Simulation summary

formula; symmetry; case; functional; remark; result; experiment
cubic RbBiO3; Pm-3m; -; PBE; -; atomic volume 17 Å³ per atom; -
LaNbO4; I41/a; at 3 GPa; PET-MAD-S 1.6 (machine-learned potential); -; atomic volume 14 Å³ per atom; LaNbO4 (C2/c) at ambient pressure: volume = 13.95 Å³/atom (diffraction)
orthorhombic ordered Hf0.5Ti0.5OsAs; Amm2; +1% biaxial strain in the (100) plane; PET-OMat-S (machine-learned potential); -; atomic volume 16 Å³ per atom; -
monoclinic ordered Sb2S1.5Te1.5; C2/m; -1% biaxial strain in the (001) plane; LDA; -; computed E_gap 0.0 eV; -
tetragonal La2NiHfO6; P4/mmm; -; PBE; doubtful: it includes the strain energy of another functional's geometry; heat of formation -2.8 eV per atom; -
PdNiGe2; P21/c; -; SevenNet-0 (machine-learned potential); -; lowest optical-branch frequency at the BZ center (negative for an imaginary mode) 31.37 cm⁻¹; -
orthorhombic GeSi2O6; C222; -; MACE-MPA-0+D3(BJ) (machine-learned potential); -; heat of formation -2.6 eV per atom; -
orthorhombic LuGaPAs; Pmm2; -1.6% biaxial strain in the (010) plane; PBE; -; computed Eg (direct) 0.673 eV; -
MgZn2HgSe4; Pmm2; -; MACE-MPA-0 (machine-learned potential); -; lowest optical-branch frequency at the BZ center (negative for an imaginary mode) 29.48 cm⁻¹; -
tetragonal Hf2NiGa8; P4/mmm; -; PBE; -; total magnetic moment per atom 0.0 μB per atom; -
CdHgSeTe; P3m1; -; SevenNet-l3i5 (machine-learned potential); -; atomic volume 34 Å³ per atom; -
CoPd; P-3m1; -; MACE-MPA-0 (machine-learned potential); -; atomic volume 13 Å³ per atom; -
Na5LiS6; Amm2; -; PBE; -; computed E_gap 0.7 eV; -
orthorhombic Hf3MoN2; Amm2; +3.6% uniaxial strain along [001]; PBE; -; atomic volume 15 Å³ per atom; -
TiSe2; -; 2D sheet, -3% biaxial strain in its plane; r2SCAN; -; work function 5.4 eV; -
rhombohedral In7P4As3; R3m; -; PET-OMat-S (machine-learned potential); -; lowest optical-branch frequency at the BZ center (negative for an imaginary mode) 27.25 cm⁻¹; -
orthorhombic HfTi5Si6; Pmmm; at 20 GPa; rSCAN; -; density of states within about 0.4 eV of the Fermi energy 0.468 states/eV per atom; -
trigonal MnNbP2; P-3m1; -; PBE; -; "density of states within about 0.2 eV of the Fermi energy 0.576 states/eV per atom; mean Fermi speed 3.077 10⁵ m/s; spin polarization ratio near the Fermi energy -13.04 %; highest spin moment of any atom 2.092 μ_B"; -
tetragonal PbFe2SnO6; P4/mmm; -; PBE; doubtful; density of states within about 0.2 eV of the Fermi energy 0.379 states/eV per atom; -
orthorhombic TiWO5; Amm2; -; r2SCAN; -; density of states within about 0.2 eV of the Fermi energy 0.053 states/eV per atom; -
rhombohedral ordered Mg0.5Zn0.5TiO3; R3; -0.5% biaxial strain in the (0001) plane; rigid-ion Morse (force field); -; "total energy per atom referenced to zero strain 0.675 meV per atom; mean in-plane stress σ∥ (positive = tensile) -2.080 GPa"; -
orthorhombic SnCoH3; Cmcm; -; revPBE; -; density of states within about 0.2 eV of the Fermi energy 0.486 states/eV per atom; -
InGaPSb; P3m1; +1% biaxial strain in the (0001) plane; PET-MAD-S 1.6 (machine-learned potential); -; "total energy per atom referenced to zero strain 1.682 meV per atom; mean in-plane stress σ∥ (positive = tensile) 0.944 GPa"; -
hexagonal BN; -; +2% uniaxial strain along [0001]; non-SCC DFTB+LJ (tight binding); -; me* 0.59 m0; -
α-quartz SiO2; P3_221; +2.4% uniaxial strain along [0001]; PBEsol; without LO-TO splitting; top zone-centre optical mode 1148 cm⁻¹; unstrained SiO2 (P3221): highest zone-centre phonon = 1157 cm⁻¹ (1.5 K, infrared reflectivity fit)
Na2Mg3Te4; P-43m; -; LDA; -; atomic volume 32 Å³ per atom; -
monoclinic Pb3Ti2SnO9; Pm; +2.25% biaxial strain in the (001) plane, other dimensions held; LAK; -; computed E_gap 2.6 eV; -
HfTa5C6; C2/m; -; rev-vdW-DF2; -; density of states within about 0.4 eV of the Fermi energy 0.298 states/eV per atom; -
tetragonal ordered AgIn0.5Ga0.5S2; I-4; -0.8% uniaxial strain along [001]; PET-OMat-S (machine-learned potential); -; atomic volume 24 Å³ per atom; -
tetragonal Hf2CN; P4/mmm; -1.6% biaxial strain in the (001) plane; PET-MAD-S 1.6 (machine-learned potential); -; lowest optical-branch frequency at the BZ center (negative for an imaginary mode) 139.0 cm⁻¹; -
Cd3Pr; R-3m; +2% biaxial strain in the (0001) plane, other dimensions held; PBE; -; "⟨dNN⟩ 3.187 angstrom; minimum distance from Cd to its nearest neighbors 3.173 angstrom; maximum first-shell Cd–neighbour separation r_max 3.257 angstrom"; -
B2 FeAl; -; +2% biaxial strain in the (001) plane; PBEsol; -; total magnetic moment per atom 0.4 μB per atom; -